First-principles data

r²SCAN predicts that Bi2RuFeO6 (P4/mmm) (at 8 GPa) has a magnetization M of 0.60 μ_B/atom. CHGNet 0.3.0 (machine-learned potential) predicts that rock-salt TiN (Fm-3m) has an isotropic shear modulus μ (Hill approximation) of 73.70 GPa, a VRH-averaged elastic modulus E of 201.4 GPa, a c11 of 390.0 GPa, a c12 of 182.8 GPa, a c44 of 58.51 GPa and a polycrystalline Poisson's ratio ν (Hill average) of 0.367. Experiment gives TiN (Fm-3m) a shear modulus of 173 GPa (Brillouin scattering), a Young's modulus of 340 GPa, a C11 of 625 GPa (cubic), a C12 of 165 GPa (cubic), a C44 of 163 GPa (cubic) and a Poisson's ratio of 0.22. PET-OMAD-S (machine-learned potential) gives MgAu6Zn (P4/mmm, #123) a compression modulus of 139 GPa. PBE gives Al2InGaO6 (P-3m1) (+0.8% biaxial strain in the (0001) plane) an ε_zz (z normal to the (0001) plane) of -0.593 %. PBE gives Y3AlO6 (Cm, #8) a ΔH_f of -3.34 eV per atom. SevenNet-0 (machine-learned potential) gives AuNiSe2 (Amm2, #38) a ΔH_f of -0.03 eV per atom. PBE gives K3SbS4 (R3c) an atomic volume of 30.7 Å³ per atom. Experimentally, K3SbS4 (Cmc21) has a volume of 29.12 Å³/atom (diffraction). r2SCAN+D3(BJ) predicts that Ag3Cu3SnBi (Pmm2, #25) has a DOS within ~0.2 eV of E_F of 0.230 states/eV per atom. PBE+D3 gives CuZnSn2O6 (R3, #146) (8 GPa) a D(E_F) of 0.467 states/eV per atom, a spin polarization P close to the Fermi level of -100 % and a highest spin moment of any atom of 0.631 Bohr magnetons. HSE06 predicts that SiGe (Imm2) has a computed E_gap of 1.06 eV. As measured, Si0.5Ge0.5 (alloy, amorphous) has an optical gap of 1.43 eV (film, hydrogenated a-Si,Ge:H, about 50 at.% Ge, magnetron sputtered, Tauc plot). PBE0@PBE gives defect chalcopyrite CdAl2S4 (I-4) (+1.2% biaxial strain in the (110) plane) a computed minimum direct energy gap of 4.572 eV. Measurements on unstrained CdAl2S4 (tetragonal, I-4) find a band gap of 4.2 eV (approximate). SevenNet-0 (machine-learned potential) predicts that Pb7S4Se3 (R-3m, #166) has a lowest zone-center optical phonon frequency (negative if imaginary) of 20.10 cm^-1. HSE03 predicts that wurtzite magnesia (lattice parameters set to ZnO values) has a computed minimum direct energy gap of 5.051 eV. In the lab, unstrained MgO (Fm-3m) shows a band gap of 7.7 eV (direct, optical). PET-OMAD-S (machine-learned potential) gives Ga3P2Sb (P3m1, #156) a compression modulus of 66 GPa. PBE gives Ga2NSb (R3m, #160) (lattice parameters set to Ga2NAs values) a mean nearest-neighbor separation of 2.101 Å and a ⟨d_NN⟩ (Sb site, 4-fold coordination) of 2.509 Å. r2SCAN+D3(BJ) predicts that zinc-blende boron phosphide has an atomic volume of 11.5 Å³ per atom. As measured, it has a volume of 11.68 Å³/atom (diffraction). PBEsol gives yttrium orthoaluminate (YAlO3) (R32, #155) (2 GPa) an atomic volume of 11.2 Å³ per atom. As measured, YAlO3 (P63/mmc) at ambient pressure has a volume of 12.34 Å³/atom (diffraction). PBE+U predicts that Cu3MnFe2O6 (P-1, #2) has an atomic volume of 10.8 Å³ per atom. PBE predicts that Ge2BiSb3S8 (C222, #21) has an atomic volume of 23.9 Å³ per atom. rev-vdW-DF2 predicts that CdBeH2F2 (Cmmm) (remark: doubtful) has a cell length b of 6.757 Å. PBE+U predicts that Mg3Fe9O16 (C222, #21) has a highest spin moment of any atom of 4.300 Bohr magnetons. r²SCAN gives Sn (R-3) a lattice constant a of 11.38 Å, a cell parameter along the c axis of 6.723 Å, a density ρ of 6.270 g/cm^3 and a mean nearest-neighbor separation of 2.866 Å. When Sn (β (white, body-centred tetragonal), I41/amd) is measured, the density is 7.29 g/cm³. r²SCAN predicts that vacancy-ordered double perovskite cesium hexaiodoplatinate has a density ρ of 5.244 g/cm^3, a mean nearest-neighbor separation of 3.010 Å, a lattice constant a of 11.57 Å and a ⟨d_NN⟩ (Cs site, 12-fold coordination) of 4.095 Å. When Cs2PtI6 (Fm-3m) is measured, a = 11.158 Å (diffraction). PBEsol predicts that iron palladium (FePd) (R-3m, #166) (3 GPa) has a magnetization M of 1.58 μ_B/atom. In experiments on FePd (disordered fcc, Fm-3m) at ambient pressure, the saturation moment per atom is 1.5 μB (298 K, atomically disordered). PBE predicts that In3AlP3As (Amm2, #38) (2 GPa) has a computed E_gap of 0.00 eV. PBEsol gives chalcopyrite silver indium diselenide (1.5 GPa) an atomic volume of 26.5 Å³ per atom. Experiment gives AgInSe2 (I-42d) at ambient pressure a volume of 27.00 Å³/atom (diffraction). RPBE gives Cd2ZnSTe2 (P3m1) a ΔH_f of -0.44 eV per atom. HSE06@PBE gives Cd3ZnSe4 (P-43m) (on the lattice of Cd3ZnS4) a computed minimum direct energy gap of 1.852 eV. LDA predicts that a 2D sheet of ferrous iodide (FeI2) has a DOS within ~0.2 eV of E_F of 1.388 states/eV per atom, a spin polarization P close to the Fermi level of -99.81 % and a highest spin moment of any atom of 3.415 Bohr magnetons. PBE+D3(BJ) gives TiMoS2Se2 (P3m1) (-1.5% uniaxial strain along [1-100]) an atomic volume of 18.8 Å³ per atom. PBEsol predicts that Pb2Hg2S3Se (P3m1) (at 3 GPa) has an atomic volume of 28.6 Å³ per atom. WC gives a 2D sheet of NbWTe4 a work function of 5.03 eV.